| Formula | Symmetry | Theory | Remark | Total magnetic moment per atom [μB per atom] | expt. |
|---|---|---|---|---|---|
| La2BeGeO6 | Fm-3m | DFT-r2SCAN | - | 0.00 | - |
| V6CN | P-1, #2 | DFT-PBEsol | - | 0.00 | - |
| MnCoRhSb | P4/nmm | DFT-r2SCAN | - | 1.50 | MnCoRhSb (alloy, F-43m): saturation moment per atom 1.375 μB (5 K, SQUID magnetometry) |
| Cr11FeSi24 | C222 | DFT-r2SCAN | - | 0.00 | - |
| Mg4InPTe4 | Cmc21 | DFT-HSE06 | - | 0.00 | - |
| LiBi2Te4 | R-3m, #166 | r2SCAN+rVV10 | - | 0.00 | - |
| Ho6MnBi2 | P-62m | DFT-r2SCAN | 4f moments left out | 0.12 | - |
| KTaN2 | R-3m, #166 | r2SCAN+rVV10 | - | 0.00 | - |
| VCuSi | P4/nmm, #129 | DFT (LDA) | - | 0.00 | - |
| Li2CoRuSb2 | P-4m2, #115 | DFT-PBEsol | - | 0.00 | - |
| BaPd | P6_3/mmc, #194 | DFT-r2SCAN | - | 0.00 | - |
| Zr5O2N5 | C2/m, #12 | DFT-r2SCAN | - | 0.00 | - |